{"compound": "AlNi2Ca2", "space_group": "C2/c", "method": "r2SCAN", "enthalpy of formation [eV atom⁻¹]": -0.29}
{"compound": "Mn2CoAl", "space_group": "P4mm", "method": "r2SCAN + SOC", "spin magnetization μ₀M [T]": 0.38, "measured": "Mn2CoAl (F-43m): saturation moment per atom 0.515 μB (polycrystal, 5 K, SQUID VSM magnetisation)"}
{"compound": "SrCaNBr", "space_group": "R3m", "method": "r2SCAN", "convex hull distance ΔE_hull [meV atom⁻¹]": 16, "cohesive energy per atom [eV atom⁻¹]": 4.06, "ρ_calc [g/cm³]": 4.11}
{"compound": "FeCu4Se4", "space_group": "I-42m", "method": "r2SCAN", "Cu 3d partial density of states at the Fermi level per eV per Cu atom": 0.23, "Fe 3d partial density of states at the Fermi level per eV per Fe atom": 0.11, "Se 4p partial density of states at the Fermi level per eV per Se atom": 0.37}
{"compound": "Ga2Y4O", "space_group": "P2_1/m", "method": "r2SCAN", "calculated band gap [eV]": 0.00}
{"compound": "In7Ga2Sn2", "space_group": "C2/m", "method": "r2SCAN", "real part of the relative permittivity at 633 nm": -41, "imaginary part of the dielectric function at 633 nm": 20}
{"compound": "HfNi6Ga", "space_group": "P4/mmm", "method": "r2SCAN", "average imaginary part of the interband relative permittivity (800–2500 nm)": 40}
{"compound": "PuAgSe2", "space_group": "P-42_1m", "method": "r2SCAN+rVV10", "4d-projected electron count per Ag site in the occupied bands": 9.8, "band center ε_4d − E_VBM of occupied Ag states [eV]": -4.06, "6d-projected electron count per Pu site in the occupied bands": 2.1, "5f-projected electron count per Pu site in the occupied bands": 5.4, "band center ε_5f − E_VBM of occupied Pu states [eV]": -0.75, "4p-projected electron count per Se site in the occupied bands": 4.5}
{"compound": "GaNi4Nb", "space_group": "C2/m", "method": "r2SCAN", "reflectance at 450 nm [%]": 58, "reflectance at 550 nm [%]": 55, "reflectance at 633 nm [%]": 53, "reflectance at 650 nm [%]": 53}
{"compound": "PtGeAs", "space_group": "P21/c", "method": "r2SCAN", "mean Pt Bader volume [Å³]": 20.0, "mean Ge Bader volume [Å³]": 15.7, "mean As Bader volume [Å³]": 19.0}
{"compound": "GaCo6Y12", "space_group": "Im-3", "method": "r2SCAN", "mean Y Bader volume [Å³]": 20.0, "mean Co Bader volume [Å³]": 26.0, "mean Ga Bader volume [Å³]": 43.5}
{"compound": "Ni2TeSe", "space_group": "Amm2", "method": "r2SCAN", "imaginary dielectric function ε2 (interband only) at 0.5 eV": 90, "imaginary dielectric function ε2 (interband only) at 0.75 eV": 50, "imaginary dielectric function ε2 (interband only) at 1 eV": 36, "imaginary dielectric function ε2 (interband only) at 1.25 eV": 24, "imaginary dielectric function ε2 (interband only) at 1.5 eV": 17, "imaginary dielectric function ε2 (interband only) at 2 eV": 14}
{"compound": "VAsO2", "space_group": "C2/m", "method": "r2SCAN+U", "calculated band gap [eV]": 0.00}
{"compound": "MnLaC2", "space_group": "Cc", "method": "r2SCAN", "EFG tensor eigenvalue Vzz for La [×10²¹ V/m²]": 3.70, "ηQ(La)": 0.50, "absolute value of eQV_zz/h at the lanthanum nucleus [MHz]": 18.4, "maximum lanthanum nuclear quadrupole resonance (NQR) frequency [MHz]": 3.84, "EFG tensor eigenvalue Vzz for Mn [×10²¹ V/m²]": 10.5, "ηQ(Mn)": 0.25}
{"compound": "Rb2KWS4", "space_group": "I-4", "method": "r2SCAN+rVV10 shifted to the HSE06 gap", "real part of the refractive index at 589 nm with the electric field perpendicular to c": 1.86, "refractive index at 589 nm for light polarized along c": 2.09}
{"compound": "Al3Ga2Ag6", "space_group": "R-3m", "method": "r2SCAN", "lightness in the CIE L*a*b* color space": 90, "a*": 0.00, "colour coordinate b*": 0.00, "C* value in CIELAB color space": 0.00}